Simulation summary

Measurements on unstrained MgAl2O4 (Fd-3m) find a volume of 9.45 Å³/atom (diffraction). We ran r2SCAN on normal spinel MgAl₂O₄ (uniaxial strain ε = +2% along [110]) and found that its atomic volume is 9.5 Å^3/atom.

We ran PET-MAD-S 1.6 (machine-learned potential) on RbClF (I4/mmm, tetragonal) and found that its atomic volume is 24.6 Å^3/atom.

We ran PET-OMAD-S (machine-learned potential) on Ca₂SrO₃ (P3̄m1, trigonal) and found that its atomic volume is 14.6 Å^3/atom.

When Ga2AlPAs2 (P3m1) (at 2 GPa) is calculated with r2SCAN, the atomic volume is 21.4 Å^3/atom.

We ran r2SCAN on Ti₃RuCd₂ (P4/mmm, tetragonal) (remark: doubtful) and found that its atomic volume is 17.3 Å^3/atom.

We ran r2SCAN on V₅Ag (Cmmm, orthorhombic) and found that its atomic volume is 13.9 Å^3/atom.

When CsAg2YCl6 (R-3) is calculated with r2SCANh+SOC, the atomic volume is 33.6 Å^3/atom.

We ran r2SCAN+D3(BJ) on KRbMg2Sb2 (P4mm) and found that its atomic volume is 32.2 Å^3/atom.

When In₃BiPt (Cm, monoclinic) is calculated with PET-OMat-S (machine-learned potential), the atomic volume is 27.9 Å^3/atom.

We ran AM05 on Ba₂Nb₂O₇ (C2/m, monoclinic) (at 4 gigapascals) (remark: doubtful: it relaxed to a cell whose proportions differ from the given one's by over 8%) and found that its atomic volume is 17.6 Å^3/atom.

We ran SCAN on Cs₂PbCl₅Br (I4mm, tetragonal) and found that its atomic volume is 33.0 Å^3/atom.

We ran PBEsol on AgGa2Ge (P4/mmm) and found that its atomic volume is 17.6 Å^3/atom.

When NaIn₃P₂Te₂ (P4̄m2, tetragonal) ((001) biaxial strain, ε = -1%) is calculated with CHGNet 0.3.0+D3(BJ) (machine-learned potential), the atomic volume is 31.0 Å^3/atom.

We ran PBEsol on Rb₂MgZn₂Se₄ (C2/m, monoclinic) and found that its atomic volume is 25.7 Å^3/atom.

We ran r2SCAN on Mo₂GaC MAX phase ((0001) biaxial strain, ε = +2%) and found that its atomic volume is 13.5 Å^3/atom.

When MgTe (P63mc) is measured, the volume is 32.42 Å³/atom (diffraction). We ran r2SCAN on MgTe (R3m) and found that its atomic volume is 33.8 Å^3/atom.

We ran HSE06 on ZrTaZn (Imma, orthorhombic) and found that its atomic volume is 18.8 Å^3/atom.

We ran r2SCAN on HfSiC₂ (P3m1, trigonal) and found that its atomic volume is 13.1 Å^3/atom.

We ran N12 on ordered Al₂As₀.₅Sb₀.₅Bi (P2/m, monoclinic) (at 1.5 gigapascals) and found that its atomic volume is 21.8 Å^3/atom.

We ran rVV10 on HfTiSe3Te (P3m1) and found that its atomic volume is 25.4 Å^3/atom.

We ran PBEsol on Mo₂Ru (I4/mmm, tetragonal) and found that its atomic volume is 14.9 Å^3/atom.

When GaSnSbTe₄ (R3m, rhombohedral) is calculated with optPBE-vdW, the atomic volume is 32.0 Å^3/atom.

We ran HSE06 on In₃NAs₂ (P3m1, trigonal) ((101̄0) biaxial strain, ε = +1%) and found that its atomic volume is 24.0 Å^3/atom.

When Sb4O4SeS (Pm) is calculated with LDA, the atomic volume is 20.1 Å^3/atom.

When GaAl₂BP₄ (Pmm2, orthorhombic) (at 1.5 gigapascals) is calculated with MS0, the atomic volume is 17.8 Å^3/atom.

We ran r2SCAN on La₄InAgS₈ (F4̄3m, cubic) and found that its atomic volume is 28.8 Å^3/atom.

When K₂Cd₂OSe₂ (C2/m, monoclinic) ((010) biaxial strain, ε = -1.5%) is calculated with SevenNet-0 (machine-learned potential), the atomic volume is 26.2 Å^3/atom.

Experiment gives unstrained SiC (P3m1) a volume of 10.33 Å³/atom (diffraction). When 15R-SiC (uniaxial strain ε = +0.8% along [112̄0]) is calculated with Tersoff (force field), the atomic volume is 10.4 Å^3/atom.

We ran PBEsol on AlBSb₂ (P4̄m2, tetragonal) and found that its atomic volume is 23.2 Å^3/atom.

When Ta2W3V4 (P-3m1) is calculated with BEEF-vdW, the atomic volume is 15.4 Å^3/atom.

We ran AM05 on ordered Ga₀.₂Al₀.₈Sb (Cm, monoclinic) and found that its atomic volume is 29.4 Å^3/atom.

We ran PBEsol on La₃Y₃Zn₃Al₂Ga (Imm2, orthorhombic) and found that its atomic volume is 24.1 Å^3/atom.